{"compound": "NaLiSi2O5·2H2O", "space_group": "C2/c", "method": "DFT (r2SCAN)", "magnetic moment [μB per atom]": 0.0}
{"compound": "Ba6PtCu", "space_group": "Amm2", "system": "(104) surface", "method": "DFT (r2SCAN)", "surface energy [J m-2]": 0.3}
{"compound": "ordered Ta0.25Nb0.75Te2", "space_group": "P-3m1", "system": "spin-unpolarized", "method": "vdW-DF3-opt2", "ρ_calc [g cm⁻³]": 7.74, "D(E_F) [per eV per atom]": 0.696}
{"compound": "AgIn5Te8", "space_group": "P-42m", "measured": "band gap = 1.11 eV (optical)", "method": "r²SCAN+rVV10", "calculated bandgap [eV]": 0.7}
{"compound": "YInTe2", "space_group": "R-3m", "method": "Slack's formula on r²SCAN's elastic constants", "phonon thermal conductivity at T = 300 K (Slack model) [W/(m K)]": 5.6}
{"compound": "HfZn3", "space_group": "Cmcm", "system": "spin-unpolarized", "method": "r²SCAN+rVV10", "volume per atom [A^3/atom]": 16}
{"compound": "RaMnS2", "space_group": "Cmcm", "method": "r²SCAN+rVV10", "ρ_calc [g cm⁻³]": 5.46, "decomposition energy (negative if stable) [meV/atom]": -27, "cohesive energy [eV/atom]": 4.57}
{"compound": "CuZn2AlTe4", "space_group": "I-42m", "method": "DFT (r2SCAN)", "ρ_calc [g cm⁻³]": 5.43, "decomposition energy (negative if stable) [meV/atom]": 0, "cohesive energy [eV/atom]": 2.94}
{"compound": "TbCuOSe", "space_group": "P4/nmm", "method": "DFT (r2SCAN)", "remark": "4f moments left out", "magnetic moment [μB per atom]": 0.0}
{"compound": "tetragonal strontium hafnate", "space_group": "I4/mcm", "system": "(112) slab", "method": "DFT (r2SCAN)", "surface energy [J m-2]": 1.5}
{"compound": "Th3Mn", "space_group": "Cmcm", "system": "(023) slab", "method": "DFT (r2SCAN)", "workfunction [eV]": 3.3}
{"compound": "Ti2Ni3Cu3", "space_group": "R32", "method": "DFT (r2SCAN)", "magnetic moment [μB per atom]": 0.0}
{"compound": "Ba4LaO5", "space_group": "I4", "method": "DFT (r2SCAN)", "volume per atom [A^3/atom]": 20}
{"compound": "Sc2BiTe", "space_group": "Pbcm", "method": "r²SCAN+rVV10", "volume per atom [A^3/atom]": 26}
{"compound": "Au2S3 (gold(III) sulfide)", "space_group": "Fdd2", "measured": "Au2S3 (amorphous): density = 8.75 g/cm³", "method": "r²SCAN+rVV10", "ρ_calc [g cm⁻³]": 6.38, "decomposition energy (negative if stable) [meV/atom]": 231, "cohesive energy [eV/atom]": 3.21}
{"compound": "SrZnB2O5", "space_group": "C2", "method": "DFT (r2SCAN)", "largest principal value of the r2SCAN BTE lattice thermal conductivity tensor at 300 K [W/(m K)]": 4.13}